antifluorite magnesium germanide [No. 225] / r2SCAN, harmonic / frequency of the lowest-lying optic mode at the Brillouin-zone centre (r²SCAN, imaginary taken as negative) 220 cm⁻¹ / ω_max(Γ) (r2SCAN, no LO-TO splitting) 262 cm⁻¹ / DFT (r2SCAN) frequency of the lowest-lying period-doubling lattice mode (imaginary taken as negative) 94 cm⁻¹ / frequency of the leading phonon instability in r²SCAN (negative, 0 if no mode is unstable) 0 cm⁻¹ / max. phonon freq. (r2SCAN) 344 cm⁻¹ / mean phonon wavenumber at the r²SCAN level 196 cm⁻¹
ScZr2Si2 [P4/mbm] / DFT (r2SCAN) / shear modulus of elasticity 90 GPa / tensile modulus 217 GPa
Ba2MgAl7(1 0 0) [No. 115] / r2SCAN+rVV10 / surface energy 1.0 J/m^2
Ni3O4(2 0 1) [No. 65] / RPBE / RPBE adsorption energy of H -1.05 eV / CH3 adsorption energy (RPBE) 1.13 eV / relative adsorption energy Ead(H) − Ead(CH3) at the RPBE level -2.18 eV
Mg2Ni4C [No. 227] / DFT (r2SCAN) / E_f 0.2 eV/atom
Ba4Ga2O7 [No. 14] / DFT (r2SCAN) / net spin moment 0.0 μB/atom
MgCdS2 [No. 115] / G₀W₀@r2SCAN (with r2SCAN's spin-orbit coupling added) / calculated minimum direct band gap (G0W0+SOC) 3.77 eV / calculated difference between the direct and fundamental band gaps (G0W0+SOC) 0.00 eV
La3Zn3Ga2 [No. 63] / r2SCAN+rVV10 / net spin moment 0.0 μB/atom
ZnZrF6 (zinc hexafluorozirconate) [No. 148] / DFT (r2SCAN) / net spin moment 0.0 μB/atom
CuGa2AsS2 [I-4m2], (001) surface, slab: large / the study of adsorption in HSE06+D4 (starting from r2SCAN's structures) / O adsorption energy (HSE06+D4) 2.03 eV / S adsorption energy (HSE06+D4) 1.07 eV / ΔE_O* − ΔE_S* at the HSE06-D4 level 0.956 eV
GeAs4Se7 [No. 164], iron atom occupying an arsenic lattice site / the study of a defect (r2SCAN+rVV10, against HSE06's band edges) / mid-gap defect formation energy in the most favourable chemical-potential limit 0.03 eV
HgNi3O6 [No. 12] / DFT (r2SCAN) (remark: the magnetic order is undecided) / maximum on-site magnetic moment 0.85 μB / μ_0M_s 0.00 T / Fermi-level spin polarization magnitude 100 % / magnetic energy difference ΔE = E_other − EFM (lowest-energy other order) -3 meV per magnetic atom
GaAl7Si16O40(O2)4 [No. 1] / r2SCAN+rVV10 / density 2.83 g cm⁻³ / signed distance to the hull of all other phases (positive above) 88 meV per atom / energy of cohesion 6.23 eV/atom
NaLaPb2 [No. 123] / DFT (LDA) / net spin moment 0.0 μB/atom
Y4BiTe3 [No. 139] / r2SCAN+rVV10 / degree of elongation of the equilibrium particle shape 1 / equilibrium morphology flatness 1.106 / Wulff area fraction of the main facet family 64 % / average surface energy of the equilibrium crystal shape 0.59 J/m^2 / ΔEf (5 nm particle) -1.295 eV/atom
Cu3Au-type ScPt3 / r2SCAN+rVV10 / calculated electronic band gap 0.0 eV
BiSc3Te2 [No. 12] / r2SCAN+rVV10 / density 6.45 g cm⁻³ / signed distance to the hull of all other phases (positive above) 51 meV per atom / energy of cohesion 4.52 eV/atom / DOS(EF) 0.60 per eV per atom
Nb5In2 [No. 139] / DFT (r2SCAN) / density 8.47 g cm⁻³ / signed distance to the hull of all other phases (positive above) 125 meV per atom / energy of cohesion 5.24 eV/atom / DOS(EF) 0.89 per eV per atom
SmIr3B2(10-11) [No. 191] / the study of adsorption in HSE06+D4 (starting from r2SCAN's structures) / H adsorption energy (HSE06+D4) -0.88 eV / S adsorption energy (HSE06+D4) -2.68 eV / ΔE_H* − ΔE_S* at the HSE06-D4 level 1.80 eV
rhombohedral sodium niobium oxide(11-20) [No. 161] / r2SCAN+rVV10 / surface energy 1.3 J/m^2
Ca7TiRu16O48 [P31m] / DFT (r2SCAN) (remark: the magnetic order is undecided) / net spin moment 0.1 μB/atom
wurtzite-stannite Cu2HgSiSe4 / DFT (r2SCAN) / ΔE for the lowest-energy site swap of two unlike atoms 0.32 eV
LaRu2Al2B [No. 123] / DFT (r2SCAN) / mean atomic volume 17 A^3/atom; vs expt.: volume 16.73 Å³/atom (295 K, diffraction)
Ta3S4 [No. 164] / DFT (r2SCAN) / density 9.18 g cm⁻³ / signed distance to the hull of all other phases (positive above) 187 meV per atom / energy of cohesion 6.08 eV/atom / DOS(EF) 0.43 per eV per atom